Simulation summary

tetragonal CsRbGeBr2Cl2 (#107) / HISS / electron effective mass: 0.24 m0
monoclinic LaScO3 (#11) / PET-OMat-S (machine-learned potential) / volume per atom: 16.3 Å³ per atom; vs experimental value: LaScO3 (Pnma): volume 13.31 Å³/atom (diffraction)
CsKLi2O2 (Cm), on the lattice of CsKIn2O2 / DFT-r2SCAN / theoretical VBM–CBM gap: 1.40 eV
monoclinic Hg2ZnSSe2 (#8) / DFT-PBEsol / volume per atom: 25.2 Å³ per atom
K2CaH3F (Immm), +1% biaxial strain in the (001) plane / DFT-HSE06 / a-axis lattice constant: 4.451 Å / cell length b: 4.469 Å / cell length c: 14.00 Å / calculated density: 1.673 g/cm³ / average nearest-neighbor distance: 2.367 Å / shortest center-to-vertex distance in the H coordination polyhedron: 2.226 Å
orthorhombic Sn2STe (#31) / SCAN (remark: doubtful: it includes the strain energy of another functional's geometry) / enthalpy of formation: -0.30 eV per atom
In3AlP3Sb (R3m) / vdW-DF2 / enthalpy of formation: -0.24 eV per atom
hexagonal NaICl2 (#194) / DFT-HSE06 / theoretical direct gap Eg,dir: 2.582 eV